ordered Si0.5Sn0.5 (P63mc), -1% biaxial strain in the (0001) plane by r2SCAN meta-GGA => volume 26.8 Å³/atom
BaCdBO3F (P-6), on the lattice of BaZnBO3F by DFT (PBEsol) (remark: without LO-TO splitting) => highest zone-center phonon frequency 1293 cm-1
LaFe2Ga2 (I4/mmm) by r2SCAN meta-GGA => density of states within about 0.2 eV of the Fermi level 0.782 states/eV per atom, spin polarisation near the Fermi level -20.79 %, largest spin moment on one atom 2.899 μB
dihafnium sulfide (Hf2S) (P-3m1) by DFT (PBEsol) (remark: without LO-TO splitting) => highest zone-center phonon frequency 364 cm-1
Pt2CuZn (Pmm2) by r2SCAN meta-GGA => electron-phonon coupling constant λ 0.186, electrons' mean free path at 300 K 18.84 nm
PtPdAgGa (P4mm) by r2SCAN+SOC (remark: doubtful: it includes the strain energy of another functional's geometry) => formation energy -0.42 eV/atom
Mo2Co3Ag (P-6m2) by DFT (PBEsol) => bulk modulus 213 GPa
CaNb2O5 (Pmmn) by r2SCAN meta-GGA => formation energy -2.84 eV/atom
CaCl4 (P-1) by DFT (PBEsol) (remark: doubtful) => mean electron effective mass 1.06 m_e
Pb2ZnS3 (C2/m) by SevenNet-l3i5 (machine-learned potential) => volume 24.6 Å³/atom
θ-Al2Cu (I4/mcm) by HSE06 hybrid DFT (remark: without LO-TO splitting) => highest zone-center phonon frequency 316 cm-1
CsKPdI2Cl2 (P2/m) by WC (remark: doubtful) => mean electron effective mass 0.67 m_e
IBr3 (P-1), at 1 GPa by HSE06+D3 => computed band gap 2.02 eV
iridium (Ir), +0.8% biaxial strain in the (111) plane by DFT (PBEsol) => resistivity times mean free path, ρλ (in the basal plane) 3.688 10⁻¹⁶ Ω m², resistivity times mean free path, ρλ (along c) 3.782 10⁻¹⁶ Ω m², energy relative to the unstrained cell 4.570 meV/atom, mean in-plane stress, positive in tension 6.363 GPa
TaSi4C4Sn (P3m1) by HSE06 hybrid DFT => density of states within about 0.2 eV of the Fermi level 0.262 states/eV per atom
Pt2Si (I4/mmm), +1% uniaxial strain along [001] by r2SCAN meta-GGA => volume 15.5 Å³/atom; vs experimental value: unstrained Pt2Si (I4/mmm): volume 15.49 Å³/atom (diffraction)